Calculated properties

r2SCAN predicts that Ti<sub>4</sub>Bi<sub>3</sub>O<sub>2</sub> [P4/mmm] (spin-restricted) has a volume of 21.6 Å³ per atom.
PBEsol gives the (131) face of BaIrAs<sub>2</sub> [Cmcm] a work function of 3.55 eV.
r2SCAN predicts that HfNb<sub>2</sub>O<sub>7</sub> [Pa-3] has a formation energy of -3.08 eV per atom.
PBEsol predicts that BaZrN2 [P4/nmm] has a calculated band gap of 0.94 eV. Experimentally, BaZrN2 (P4/nmm) has a band gap of 1.97 eV (polycrystal, optical absorption edge).
r2SCAN gives Y<sub>3</sub>Pd<sub>4</sub> [R-3] a formation energy of -0.93 eV per atom. Measurements on Y3Pd4 (R-3) find a formation enthalpy of -650 kJ/mol, or -0.962 eV per atom (give or take 0.038, by direct-synthesis calorimetry).
r2SCAN gives the (112) face of La<sub>6</sub>Rh<sub>5</sub> [Pnnm] a work function of 2.86 eV.
r2SCAN gives the (001) face of Ca<sub>5</sub>Pt<sub>3</sub> [I4/mcm] a surface energy of 0.62 J/m².
HSE06 gives Zn<sub>4</sub>(O<sub>2</sub>)(SeO<sub>4</sub>)<sub>3</sub> [I-4] a volume of 16.8 Å³ per atom.
r2SCAN gives SrNiBN [P4/nmm] a bulk modulus of 115 GPa.
r²SCAN+rVV10 gives carbon dioxide-I a formation energy of -1.38 eV per atom.
HSE06 gives La<sub>6</sub>MgO<sub>4</sub>(PO<sub>4</sub>)<sub>4</sub> [P-1] a static dielectric constant of 16.8.
G0W0 with the Bethe-Salpeter equation (from r²SCAN) gives LiMgCdGaO4 [P2/m] (remark: estimated for the indirect exciton, with the direct one at 4.43 eV) a calculated optical gap by G0W0 and the Bethe-Salpeter equation of 4.19 eV.